DFT results

We ran PBE0@PBE on a two-dimensional (2D) nanosheet of SnSb<sub>2</sub>Te<sub>4</sub> (+3% in-plane uniaxial strain perpendicular to the shortest lattice vector) and found that its electron affinity χ is 4.08 eV.
When ErYInCd intermetallic (F-43m) is calculated with PET-OMat-S (machine-learned potential), the frequency of the lowest Γ-point optical mode (negative values denote imaginary frequencies) is 96.60 cm-1.
We ran DFT-PBEsol on Ga<sub>2</sub>Al<sub>2</sub>SbAs<sub>3</sub> (Fmm2) and found that its calculated band gap is 0.57 eV.
We ran DFT-PBEsol on fluorite PrO2 (Fm-3m) (at 4 GPa) and found that its atomic volume is 12.5 Å³/atom. Experimentally, PrO2 (Fm-3m) at ambient pressure has a volume of 13.08 Å³/atom (diffraction).
We ran PBE+D3 on hcp Au (P6<sub>3</sub>/mmc) (-1.6% biaxial strain parallel to (11-20)) and found that its frequency of the lowest Γ-point optical mode (negative values denote imaginary frequencies) is 26.84 cm-1.
When rutile-type FeF<sub>2</sub> is calculated with PBE+D2, the highest spin moment of any atom is 3.321 Bohr magnetons. Experiment gives it an ordered moment of 4 μB (for Fe, 23 K).
When the sodium vanadium nitride Na<sub>3</sub>V<sub>6</sub>N<sub>11</sub> (P4bm) (-2% strain applied along the [100] axis) is calculated with PET-OMat-S (machine-learned potential), the atomic volume is 14.2 Å³/atom.
When a two-dimensional (2D) nanosheet of BiSbSe<sub>3</sub> is calculated with DFT (LDA), the electron affinity χ is 5.40 eV.
We ran DFT-PBE on the barium strontium zirconium oxide BaSrZr<sub>2</sub>O<sub>6</sub> (Amm2) and found that its hole effective mass m<sub>h</sub>* harmonically averaged over directions is 1.315 m_e.
When Mo₃ReS₈ (Imm2, no. 44) (at 3 GPa) is calculated with GFN1-xTB (tight binding) (remark: doubtful: it relaxed to a cell whose proportions differ from the given one's by over 8%), the electronic density of states near the Fermi level (within about 0.4 eV) is 0.228 states/eV per atom.
We ran DFT-PBE on Ti2N2O (Cc) (-3.6% biaxial strain in the (001) plane) and found that its E<sub>strain</sub> is 40.57 meV atom⁻¹ and its mean in-plane stress (negative in compression) is -17.34 GPa.
We ran SevenNet-0 (machine-learned potential) on the bismuth manganese iron oxide Bi<sub>2</sub>MnFeO<sub>6</sub> (P4/mmm) (at 8 GPa) and found that its atomic volume is 11.7 Å³/atom.
When Sb<sub>2</sub>S<sub>3</sub> (C2/m) is calculated with PBE+D3(BJ), the conduction-band effective mass is 0.23 m_e.
When nisbite (NiSb<sub>2</sub>) (-1.6% biaxial strain parallel to (010)) is calculated with DFT-PBEsol, the frequency of the lowest Γ-point optical mode (negative values denote imaginary frequencies) is 90.08 cm-1.
We ran rev-vdW-DF2 on SrIn<sub>2</sub>SbP (P6<sub>3</sub>mc) and found that its atomic volume is 30.9 Å³/atom.
When CoFe2Ni (P4/mmm) (on the lattice of CoPd2Ni) is calculated with DFT-PBE, the mean nearest-neighbour distance is 2.637 Å and the mean distance between the iron site and the 12 closest atoms is 2.659 Å.